Task: estimate the HSE06 result for monoclinic Lu₄S₄TeSe in C2/m.
Answer: average distance from Lu to its 6 nearest neighbors 2.756 angstrom

Q: What does evGW0@r2SCAN give for GaAl4N5 in Immm (at 9 GPa)?
A: The calculated smallest direct gap is 5.615 eV.

Task: estimate the PBEsol result for tetragonal Zr₄RhGe in I422 (remark: without LO-TO splitting).
Answer: highest Γ-point phonon frequency 246 cm^-1

Q: What does PBEsol give for rhombohedral BaSrNiGa in R3m (P = 2 GPa)?
A: The N(E) within ~0.2 eV of E_F is 1.045 states/eV per atom and the mean Fermi velocity ⟨v_F⟩ is 2.883 10⁵ m/s.

Q: What does PBEsol+D3(BJ) give for GaAlSeS in P3m1 (-2% biaxial strain in the (0001) plane)?
A: The cell volume per atom is 21.4 Å^3/atom.

Q: What does r2SCAN give for Zr2BiSb in R3m?
A: The lowest optical phonon frequency at Γ (imaginary shown as negative) is 105.2 cm^-1.

Q: What does MACE-MPA-0 (machine-learned potential) give for Ag4RhCu in I422?
A: The formation enthalpy is 0.24 eV atom⁻¹.

Q: What does PBEsol give for K2SrTa2O7 in I4/mmm (at 6 GPa) (remark: without LO-TO splitting)?
A: The highest Γ-point phonon frequency is 823 cm^-1.

Q: What does mBEEF give for PbGeSi3 in R3m (remark: doubtful: it includes the strain energy of another functional's geometry)?
A: The formation enthalpy is 0.26 eV atom⁻¹.

Task: estimate the LDA result for monoclinic Ba₂Fe₂Rh₂SbAs₃ in C2.
Answer: cell volume per atom 20.4 Å^3/atom

Q: What does PBEsol give for Mg6IrRh2Cu3 in C2/m (at 3 GPa)?
A: The cell volume per atom is 14.3 Å^3/atom.

Task: estimate the LDA result for hexagonal YPd₃Al₂ in P6/mmm.
Answer: calculated electronic band gap 0.00 eV

Task: estimate the MS2 result for rhombohedral AlBNAs in R3m.
Answer: cell volume per atom 12.3 Å^3/atom

Task: estimate the r2SCAN-L result for tetragonal HfNi₂Si₂ in I4/mmm (P = 15 GPa).
Answer: calculated electronic band gap 0.00 eV

Task: estimate the PBEsol result for orthorhombic In₄PAsSb₂ in Pmm2.
Answer: bulk modulus B_0 51 GPa

Q: What does PBEsol give for tetragonal Ba₃NiO₄ in I4/mmm?
A: The lowest optical phonon frequency at Γ (imaginary shown as negative) is -28.87 cm^-1.

Task: estimate the PBEsol result for tetragonal ZrTiTa₂Si₂ in P4mm (remark: without LO-TO splitting).
Answer: highest Γ-point phonon frequency 392 cm^-1

Q: What does MS-PBEl give for cubic V₆PtCd in Pm3̄?
A: The formation enthalpy is -0.13 eV atom⁻¹.

Q: What does PBEsol give for trigonal CsSnSbBr₆ in P312?
A: The formation enthalpy is -1.08 eV atom⁻¹.

Task: estimate the HSE12 result for tetragonal PtNiCuAl₃ in P4mm.
Answer: lowest optical phonon frequency at Γ (imaginary shown as negative) 92.82 cm^-1

Q: What does rev-vdW-DF2 give for rhombohedral Ba₂HgO₃ in R3̄m (remark: doubtful: it includes the strain energy of another functional's geometry)?
A: The formation enthalpy is -2.10 eV atom⁻¹.

Task: estimate the r2SCAN+D3(BJ) result for tetragonal MgAl₂Se₄ in I4̄2m.
Answer: effective mass of electrons 0.22 m0

Measurements on ScAgSn (P-62m) find a volume of 20.94 Å³/atom (293 K, diffraction).
Q: What does PBEsol give for orthorhombic ScAgSn in Amm2?
A: The cell volume per atom is 20.3 Å^3/atom.

Task: estimate the PET-MAD-S 1.6 (machine-learned potential) result for cubic barium hexafluorostannate in Fm3̄m ((001) plane strained biaxially by +0.8%) (remark: without LO-TO splitting).
Answer: highest Γ-point phonon frequency 588 cm^-1